compound & space group & case & functional & compression modulus [GPa] & experiment \\
\hline
In5NP3As & P1 & P1 order & GFN1-xTB (tight binding) & 63 & - \\
rock-salt ZrN & - & - & DFT-PBE & 249 & bulk modulus 216 GPa (single crystal, from measured single-crystal elastic constants) \\
fcc Co & - & - & DFT-PBEsol & 239 & bulk modulus 187 GPa (fcc) \\
TaVC2 & P-6m2 & - & MACE-MPA-0 (machine-learned potential) & 207 & - \\
Mg2Zn3O5 & R3m & - & MACE-MPA-0 (machine-learned potential) & 124 & - \\
Rh5CoAl6 & Cmmm & - & PET-OMat-S (machine-learned potential) & 186 & - \\
wurtzite ZnTe & P63mc & - & DFT-PBE & 44 & ZnTe (zinc blende (ZnTe-I), F-43m): bulk modulus 50.6 GPa (powder, high-pressure XRD) \\
In2Ga3AlP6 & P3m1 & - & GFN1-xTB (tight binding) & 71 & - \\
rock-salt TiN & - & - & DFT-PBEsol & 302 & bulk modulus 318 GPa (rock-salt) \\
ScPdSn & F-43m & - & MACE-MPA-0 (machine-learned potential) & 77 & - \\
Co3Cu & Cmmm & - & PET-OMat-S (machine-learned potential) & 184 & - \\
In3GaPSb3 & Amm2 & - & PET-MAD-S 1.6 (machine-learned potential) & 48 & - \\
CsGeCl3 & R3m & - & DFT-PBEsol & 14 & - \\
InAl4AsSb4 & R3m & - & MACE-MPA-0 (machine-learned potential) & 50 & - \\
SrTiO3 & Pm-3m & lattice fixed to that of SrZrO3 & DFT (LDA) & 82 & unstrained SrTiO3 (perovskite, Pm-3m): bulk modulus 178.7 GPa (isothermal) \\
CoRuGeSi & P4mm & - & PET-OMat-S (machine-learned potential) & 180 & - \\
MnZnTe2 & P-3m1 & - & MACE-MPA-0 (machine-learned potential) & 48 & - \\
CsSnBr3 & Pm-3m & lattice fixed to that of CsSnI3 & PET-OMat-S (machine-learned potential) & 7 & - \\
GaAl5N6 & R3 & - & SevenNet-l3i5 (machine-learned potential) & 192 & - \\
Mg & C2/m & - & EAM (force field) & 37 & Mg (hcp, P63/mmc): bulk modulus 35.6 GPa (298 K, annealed) \\
B2CS & R3m & - & PET-MAD-S 1.6 (machine-learned potential) & 174 & - \\
Ti3W3SiGe2 & P-62m & - & PET-OMat-S (machine-learned potential) & 190 & - \\
Cu2CdZnO4 & Cm & - & MACE-MPA-0 (machine-learned potential) & 107 & - \\
SnSi3CGe3 & Cm & - & MACE-MPA-0 (machine-learned potential) & 62 & - \\